Within r2SCAN+rVV10, rhombohedral Ge1 Ti1 W1 [R3m] is found to have a volume of 16 Å³ per atom.
hexagonal La1 Zn5 [P6/mmm] was studied in optB88-vdW, where its volume equals 18 Å³ per atom. Measurements on La1 Zn5 (P6/mmm) find a volume of 18.36 Å³/atom (296 K, diffraction).
trigonal Cd1 Mg2 N2 [P-3m1] was studied in CHGNet 0.3.0+D3(BJ) (machine-learned potential), where its volume equals 12 Å³ per atom.
B2 caesium iodide was studied in PET-OMAD-S (machine-learned potential), where its volume equals 46 Å³ per atom. In the lab, it shows a volume of 47.62 Å³/atom (diffraction).
cubic niobium(IV) carbide (at 7.5 GPa) was studied in PBE, where its volume equals 11 Å³ per atom. When NbC (Fm-3m) at ambient pressure is measured, the volume is 11.16 Å³/atom (diffraction).
cubic S4 Ta1 Tl3 [I-43m] was studied in r2SCAN+rVV10, where its volume equals 28 Å³ per atom. As measured, S4 Ta1 Tl3 (I-43m) has a volume of 28.20 Å³/atom (diffraction).
rock-salt TiN [Fm-3m] was studied in PBEsol, where its volume equals 9 Å³ per atom. Measurements on it find a volume of 9.51 Å³/atom (diffraction).
Within PET-MAD-S 1.6 (machine-learned potential), rock salt titanium(IV) carbide is found to have a volume of 10 Å³ per atom. In experiments on TiC (Fm-3m), the volume is 10.13 Å³/atom (diffraction).
cubic As1 Li1 Mg1 [F-43m] (at 5 GPa) was studied in PBEsol, where its volume equals 18 Å³ per atom.
Within r2SCAN, argutite (germanium oxide) is found to have a volume of 9 Å³ per atom. When it is measured, the volume is 9.26 Å³/atom (diffraction).
tetragonal Ge1 Li2 N2 [I4/mmm] was studied in PBEsol, where its volume equals 14 Å³ per atom.
tetragonal ordered Zr0.5Ti0.5N [P4/mmm] was studied in PBE, where its volume equals 11 Å³ per atom.
Within PBEsol, MgCdTe2 [Cm] is found to have a volume of 34 Å³ per atom.
vanadium aluminium carbide MAX phase (at 9 GPa) was studied in PET-MAD-S 1.6 (machine-learned potential), where its volume equals 11 Å³ per atom.
Within LDA, trigonal ordered Mg0.5Zn0.5O [P3m1] (+0.75% biaxial strain in the (0001) plane) is found to have a volume of 12 Å³ per atom.
tetragonal C2 Nb1 Si1 [P-4m2] was studied in r2SCAN, where its volume equals 12 Å³ per atom.
Within GFN1-xTB (tight binding), hexagonal boron monophosphide (BP) [P-6m2] (remark: doubtful: it relaxed to a cell whose proportions differ from the given one's by over 8%) is found to have a volume of 11 Å³ per atom. In the lab, BP (F-43m) shows a volume of 11.77 Å³/atom (diffraction).
Within PBEsol, cubic Ag1 P1 Zn1 [F-43m] is found to have a volume of 17 Å³ per atom.
trigonal ordered Hg0.5Zn0.5Se [P3m1] was studied in PET-OMAD-S (machine-learned potential), where its volume equals 25 Å³ per atom.
Within PBEsol, PtAg [P4/mmm] is found to have a volume of 16 Å³ per atom.
fluorite CdF2 [Fm-3m] (+1.6% biaxial strain in the (001) plane) was studied in PBEsol, where its volume equals 13 Å³ per atom. As measured, unstrained CdF2 (Fm-3m) has a volume of 13.03 Å³/atom (diffraction).
Within r2SCAN+D3(BJ), rock-salt KBr [Fm-3m] (at 3 GPa) is found to have a volume of 31 Å³ per atom. In experiments on KBr (Fm-3m) at ambient pressure, the volume is 35.94 Å³/atom (diffraction).
Within PBEsol+D3(BJ), cubic Ag3 I1 O1 [Pm-3m] is found to have a volume of 18 Å³ per atom.
B3 beryllium monosulfide (+2.4% uniaxial strain along [111]) was studied in LDA, where its volume equals 14 Å³ per atom.
AuCu3-type YIn3 [Pm-3m] was studied in r2SCAN, where its volume equals 25 Å³ per atom. When YIn3 (Pm-3m) is measured, the volume is 24.33 Å³/atom (diffraction).
Within r2SCAN+rVV10, B1 scandium(III) nitride (at 4 GPa) is found to have a volume of 11 Å³ per atom. As measured, ScN (Fm-3m) at ambient pressure has a volume of 10.94 Å³/atom (diffraction).
BN [P-6m2] (-2% biaxial strain in the (0001) plane) was studied in LDA, where its volume equals 8 Å³ per atom. In the lab, unstrained BN (F-43m) shows a volume of 5.91 Å³/atom (diffraction).
Within PBE+D3, β-brass (CuZn) (at 4 GPa) is found to have a volume of 12 Å³ per atom. When CuZn (Pm-3m) at ambient pressure is measured, the volume is 12.77 Å³/atom (diffraction).
Within PBEsol, D022 niobium trialuminide [I4/mmm] is found to have a volume of 16 Å³ per atom.
LiH [Fm-3m] was studied in PBEsol, where its volume equals 8 Å³ per atom. When it is measured, the volume is 8.16 Å³/atom (diffraction).
Within PBE, tetragonal ordered Zn0.5Hg0.5S [P-4m2] is found to have a volume of 23 Å³ per atom.
tetragonal Mo1 Ta1 [P4/nmm] was studied in PBE, where its volume equals 17 Å³ per atom.